Computed values

Calculations on LiTaSiO5 in C2/c with r2SCAN yield a volume per atom of 11.9 Å^3/atom. In experiments on LiTaSiO5 (P21/c), the volume is 11.91 Å³/atom (diffraction).
With r2SCAN, we obtain for a dilute Cr solute in La27CrIr17 in P1 (remark: with the Cr on La) a dopant solution energy of 0.29 eV, a dopant ΔH$_{sol}$ at saturation of 0.29 eV, a solute misfit volume ΔV of -4.7 Å3 and a dopant–vacancy binding energy of -0.06 eV.
With r2SCAN+D4, we obtain for Er2AsCl2 in P-3m1 a mass density of 6.37 g/cm³, an E$_{hull}$ (compound itself excluded from the hull) of -20 meV/atom and a Fermi-level density of states of 0.23 per eV per atom.
With r2SCAN, we obtain for ordered Ta$_{0.625}$Nb$_{0.375}$ in P4/mmm, No. 123 a formation energy per atom of 0.00 eV atom⁻¹.
With r2SCAN, we obtain for Hf2 O5 Sn1 in Cmmm, No. 65 a mass density of 8.35 g/cm³ and a cohesion energy of 6.72 eV atom⁻¹.
Calculations on a (101) slab of C1 Hf1 Zr1 in C2/m, No. 12 with r2SCAN yield an E$_{surf}$ of 1.88 J/m².
Calculations on Gd2 Mo4 O15 in P-1, No. 2 with r2SCAN+U yield a shear modulus of 33 GPa and a tensile modulus of 84 GPa.
Calculations on Si1 Te4 Zn2 in I-42m, No. 121 with r2SCAN yield a mass density of 5.20 g/cm³, an E$_{hull}$ (compound itself excluded from the hull) of 17 meV/atom and a cohesion energy of 2.74 eV atom⁻¹.
With r2SCAN, we obtain for a (112) slab of Co4 Ge3 Ti1 in P4/mmm, No. 123 an E$_{surf}$ of 1.36 J/m².
Calculations on a (102) slab of P1 Ta1 in I4$_1$md, No. 109 with r2SCAN yield an E$_{surf}$ of 2.66 J/m².
With the study of a defect (r2SCAN, against HSE06's band edges), we obtain for the Fe interstitial in ordered In$_{0.5}$Al$_{0.5}$P in P-4m2, No. 115 an E$_f$(defect) at E$_F$ = (E$_V$ + E$_C$)/2 for the most favorable chemical potentials of 2.34 eV and a midgap interstitial formation energy E$_{form}$ relative to the elemental phase of 2.20 eV.
Calculations on Ti-site Cu in tetragonal perovskite BaTiO$_3$ with the study of a defect in HSE06 (with r2SCAN's lattice and size correction) yield an ionisation energy of the defect's deepest level with respect to the nearer band edge (HSE06) of 0.59 eV.
Calculations on the (10-11) surface of Cr2UO6 in P-31m with r2SCAN yield an E$_{ads}$(H) on an anion of -1.50 eV.
Calculations on the (301) surface of YRh2Sn in I4/mmm with r2SCAN (remark: perhaps lowered by a distortion) yield an E$_{surf}$ of 1.33 J/m².
Calculations on Gd2 Mo1 O6 in C2/c, No. 15 with r2SCAN+U yield an elongation of the equilibrium morphology of 1.16, a flatness of the equilibrium crystal shape of 1.05, a dominant facet family's share of the equilibrium crystal shape (ECS) area of 27 %, a Wulff-shape surface energy Σγ_hkl A$_{hkl}$/ΣA_hkl of 0.95 J/m², a formation energy E$_f$ of 5 nm NPs of -3.019 eV atom⁻¹ and a sphericity Ψ of the equilibrium particle shape of 0.92.
Calculations on the (110) surface of ZrOs in Pm-3m with r2SCAN yield an electron work function of 4.34 eV.
With HSE06, we obtain for Al1 Ba1 Ga1 Te4 in P4/nbm, No. 125 a calculated minimum vertical gap between the valence and conduction bands of 1.58 eV.
Calculations on a (331) slab of Pd3 S4 in Fd-3m, No. 227 with RPBE yield a RPBE adsorption energy of H of -0.19 eV.
Calculations on Al1 N3 Zr4 in P6$_3$/mmc, No. 194 with PBEsol yield a shear modulus of 123 GPa and a tensile modulus of 303 GPa.
Calculations on Hf2 Mo1 O6 in P-1, No. 2 with r2SCAN+rVV10 yield a bulk modulus B$_0$ of 247 GPa.
Calculations on Fe3 O8 Si2 in P2$_1$/c, No. 14 with r2SCAN+U yield a bulk modulus B$_0$ of 131 GPa.
Calculations on GaAl4Sb5 in Imm2 with HSE06 with spin-orbit coupling where it matters, at 300 K yield a hole density-of-states effective mass (HSE06) of 0.53 m0.
With r2SCAN, we obtain for a neutral Se vacancy in Bi4 Rb1 Se7 in C2/m, No. 12 (Se-rich) a defect formation enthalpy ΔH$_f$ of 0.57 eV.
Calculations on antifluorite Mg$_2$Ge in Fm-3m, No. 225 (start: r²SCAN) with GW (G₀W₀@r2SCAN) yield a calculated band gap of 0.75 eV. As measured, it has a band gap of 0.74 eV (extrapolated to 0 K).
With r2SCAN+rVV10, we obtain for Mn1 O8 Sn2 Sr2 in C2/m, No. 12 a maximum on-site magnetic moment of 2.55 μB, a volume magnetization μ$_{0M}$ of 0.00 T and a lowest energy among non-FM spin configurations, referenced to FM of -9 meV per magnetic atom.
Calculations on O12 Pu6 Zr1 in R-3, No. 148 with r2SCAN yield a shear modulus of 68 GPa and a tensile modulus of 178 GPa.
Calculations on Co1 Mo3 Zr2 in P6$_3$/mmc, No. 194 with r2SCAN yield a mass density of 8.52 g/cm³, an E$_{hull}$ (compound itself excluded from the hull) of 76 meV/atom, a cohesion energy of 5.59 eV atom⁻¹ and a Fermi-level density of states of 0.81 per eV per atom.
Calculations on x-Ca$_2$SiO$_4$ with HSE06 yield a calculated band gap of 6.13 eV.
Calculations on Ba2 Hf1 O6 Ti1 in P4mm, No. 99 with HSE06 yield a magnetic moment per atom of 0.00 μB/atom.
With r2SCAN, against HSE06's band edges, we obtain for P on S's site in CaZnOS in P63mc an acceptor level above the VBM of 1.37 eV, a depth of the deepest CTL from the closest band edge of 1.37 eV, a peak emission energy E$_{em}$ of the defect of 1.99 eV and a classical capture barrier of 1.44 eV.
Calculations on a (11-20) slab of Al1 C1 N1 Si1 in P3m1, No. 156 with r2SCAN yield an ionization potential of 5.35 eV.
Calculations on Ag30 F1 Mg2 in P4/mmm, No. 123 (no spin) with r2SCAN yield a volume per atom of 17.3 Å^3/atom.